Q: What does AM05 give for CrTi2N3 (P-3m1, #164) (fixed Ti2MoN3 cell)?
A: The magnetic moment is 0.38 μB/atom.

Task: estimate the LDA result for Mn3MgLi2O8 (R-3m, #166).
Answer: magnetic moment 0.64 μB/atom
Experimentally, Mn3MgLi2O8 (P4332) has a net moment of 0.643 μB/atom (roughly, at 1.8 K, by magnetisation measurements, on a polycrystal).

Q: What does PBE+U give for CsNa7Ni2O6 (C2/m)?
A: The magnetic moment is 0.00 μB/atom.

Task: estimate the PBE+U result for VCo6O8 (R-3m, #166).
Answer: magnetic moment 0.07 μB/atom

Task: estimate the PBEsol0 result for MnTlF3 (Pm-3m, #221) (fixed KMnF3 cell).
Answer: magnetic moment 1.00 μB/atom

Q: What does r2SCAN+rVV10 give for BiMn2SrO6 (I4mm, #107)?
A: The magnetic moment is 0.70 μB/atom.

Q: What does PBE give for VCrCN (R3m) (at 5 GPa)?
A: The magnetic moment is 0.41 μB/atom.

Q: What does PBEsol give for PdNi3Mn4 (Im-3m, #229)?
A: The magnetic moment is 0.00 μB/atom.

Q: What does PBEsol give for FePtNi2 (P2/m)?
A: The magnetic moment is 1.09 μB/atom.

Task: estimate the PBEsol result for YHfCo11 (Imm2).
Answer: magnetic moment 1.12 μB/atom

Task: estimate the PBE result for IrCo (R-3m) (-0.8% biaxial strain in the (0001) plane).
Answer: magnetic moment 0.00 μB/atom

Task: estimate the LDA result for hexagonal close-packed Ni.
Answer: magnetic moment 0.63 μB/atom
Experimentally, Ni (fcc, Fm-3m) has a saturation moment per atom of 0.61 μB (0 K).

Q: What does r2SCAN+rVV10 give for Co5PtNi4 (P3m1)?
A: The magnetic moment is 1.25 μB/atom.

Task: estimate the PBEsol result for CoCuMo2 (P4/mmm) (on the lattice of CoCuAl2) (remark: doubtful).
Answer: magnetic moment 0.33 μB/atom

Q: What does PBEsol give for Ni6PtFe (Cmcm, #63) (under biaxial strain of -0.75% in the (010) plane)?
A: The magnetic moment is 0.86 μB/atom.

Q: What does SCAN give for PbVO3 (Pm-3m) (on the lattice of PbSbO3)?
A: The magnetic moment is 0.20 μB/atom.

Q: What does rev-vdW-DF2 give for NiN6H12O4 (C2/m)?
A: The magnetic moment is 0.09 μB/atom.

Task: estimate the WC result for RuPbO3 (Pm-3m, #221) (remark: doubtful).
Answer: magnetic moment 0.30 μB/atom

Q: What does PBE give for CoIr3 (Cmmm, #65) (+2.25% biaxial strain in (001), no Poisson relaxation)?
A: The magnetic moment is 0.00 μB/atom.

Q: What does r2SCAN give for V2BiK3O8 (P-3m1, #164)?
A: The magnetic moment is 0.00 μB/atom.

Q: What does r2SCAN give for FeCsBr4 (P4/mmm, #123)?
A: The magnetic moment is 0.00 μB/atom.

Q: What does r2SCAN give for ZrMnNaF7 (Cmcm, #63)?
A: The magnetic moment is 0.50 μB/atom.

Q: What does PBE give for InCu3NiCo3 (P-6m2, #187)?
A: The magnetic moment is 0.61 μB/atom.

Q: What does LDA+U give for MnGeO4 (Cmmm, #65) (remark: not the ground state)?
A: The magnetic moment is 0.50 μB/atom.